Computed values

TaK2F4Cl2 [P4/mmm, No. 123] by LDA (remark: doubtful: it relaxed to a cell whose proportions differ from the given one's by over 8%) -> wavenumber of the lowest-lying optical phonon at the Brillouin zone centre (negative if imaginary) -46.13 cm^-1
MgZnO2 [P3m1], +1.5% biaxial strain in the (0001) plane by HSE (remark: doubtful: it includes the strain energy of another functional's geometry) -> strain energy E_s 8.058 meV/atom
stannite-type HgCu2SiTe4, uniaxial strain ε = +0.75% along [110] by r²SCAN -> lattice parameter a 6.176 Å, c lattice constant 11.79 Å, density 6.399 g/cm³, mean nearest-neighbour (NN) spacing 2.598 Å, distance from copper to the closest atom in its first coordination shell 2.573 Å, longest Cu bond length in the first coordination shell 2.576 Å; vs experiment: unstrained HgCu2SiTe4 (tetragonal, I-42m): a = 6.092, c = 11.831 Å, density 6.5416 g/cm³ (calculated from X-ray cell)
ordered Mg0.5Zn0.5Cl2 [P-4m2, No. 115], uniaxial strain ε = +1% along [110] by HSE06@PBE -> calculated direct gap E_g,dir 5.618 eV
Ti2CN [R-3m, No. 166], uniaxial strain ε = +3% along [1-100] by GGA-PBE -> avg. transverse strain ε_T -0.598 %
In2Ba [P4/nmm, No. 129] by GGA-PBEsol -> ΔH_f -0.49 eV/atom
PbInSi [P6_3/mmc, No. 194] by r²SCAN -> volume 24.6 Å3/atom
ordered W0.5Mo0.5SSe [P-6m2, No. 187], ε_biax = -1% in the (0001) plane by HSE06@PBE -> calculated VBM–CBM gap 1.28 eV; vs experiment: W0.5Mo0.5SSe (alloy, P63/mmc): optical gap 1.74 eV (nanostructure, UV-Vis absorbance)
MgNaP [P6_3mc, No. 186], ε_biax = +0.75% in the (0001) plane by LDA -> volume 23.8 Å3/atom
CuPt-ordered InP0.5As0.5, uniaxial strain ε = +1% along [0001] by PBE0 -> calculated VBM–CBM gap 1.18 eV
CaBaH4 [P-6m2] by PBE+D3(BJ) -> CBM effective mass 0.45 mₑ
Al2Ti4CN [P-3m1, No. 164], ε_biax = -0.5% in the (0001) plane by SevenNet-0 (machine-learned potential) -> volume 13.6 Å3/atom
ordered GaTe0.25Se0.75 [P3m1, No. 156] by LDA (remark: doubtful: the gap is so narrow that the bands may be inverted) -> CBM effective mass 0.06 mₑ
ordered Hf0.5Zr0.5O2 [P-4m2, No. 115] by PW91 -> volume 11.4 Å3/atom
ordered SrGa1.5Al2.5 [P2, No. 3] by PBE+D3(BJ) -> density of states N(E) averaged over approximately E_F ± 0.2 eV 0.236 states/eV per atom
gamma''-FeN, uniaxial strain ε = +0.8% along [110] by optB88-vdW (remark: without LO-TO splitting) -> maximum zone-center phonon frequency (no LO-TO splitting) 638 cm^-1
antiferrodistortive TiSrO3, under +3% shear between [110] and [001] by LDA -> calculated VBM–CBM gap 1.87 eV; vs experiment: TiSrO3 (perovskite, I4/mcm): band gap 3.25 eV (single crystal, 8 K, time-gated photoluminescence)
Mo4Al2CO [P-3m1] by GGA-PBEsol -> calculated VBM–CBM gap 0.00 eV
In2O [Pn-3m] by r²SCAN -> wavenumber of the lowest-lying optical phonon at the Brillouin zone centre (negative if imaginary) -84.90 cm^-1
CrAlBr6, sheet, on the lattice of CrFeBr6 by HSE -> maximum atom-resolved spin moment 3.071 μ_B
ordered Sn0.625Si0.375 [P3m1, No. 156] by PET-OMAD-S (machine-learned potential) -> K_0 51 GPa
L12 MnZn3 [Pm-3m] by rSCAN (remark: not the ground state) -> calculated VBM–CBM gap 0.00 eV
PtCdInZn [P4mm] by MACE-MPA-0 (machine-learned potential) -> wavenumber of the lowest-lying optical phonon at the Brillouin zone centre (negative if imaginary) 55.55 cm^-1
wurtzite CdTe by SCAN -> calculated VBM–CBM gap 1.01 eV; vs experiment: CdTe (P63mc): band gap 1.47 eV (film, UV-Vis absorption)
Ti2ZrBa3O9 [Cmmm, No. 65], uniaxial strain ε = +1.5% along [100] by GGA-PBE -> calculated direct gap E_g,dir 2.153 eV
Zr2HfCN2 [C2/m, No. 12], ε_biax = +1% in the (001) plane by GGA-PBEsol -> longest Hf bond length in the first coordination shell 2.310 Å, out-of-plane strain normal to (001) -0.656 %
In7As6Sb [I-4m2, No. 119] by GGA-PBEsol -> calculated VBM–CBM gap 0.00 eV
VMoS4, sheet, on the lattice of WMoS4 by GGA-PBE -> net magnetic moment μ 0.09 Bohr magnetons per atom
MgCu2SiO4 [P-3m1] by PBE+U+D3 (remark: doubtful) -> density of states N(E) averaged over approximately E_F ± 0.2 eV 0.299 states/eV per atom
CsRbCd2F6 [Fm-3m], +2% uniaxial strain along [111] by GGA-PBE -> CBM effective mass 0.42 mₑ
SrLaGaO4 [I4mm], +2% uniaxial strain along [110] by GGA-PBEsol -> volume 13.3 Å3/atom
B2 HfRu by GGA-PBEsol -> elastic stiffness coefficient c44 85.85 GPa, isotropic Poisson ratio (VRH) 0.292, longitudinal sound speed in the polycrystalline material 5.011 km s⁻¹, transverse acoustic velocity v_T in polycrystalline form 2.717 km s⁻¹, elastic-constant Debye temperature T_D 354.2 K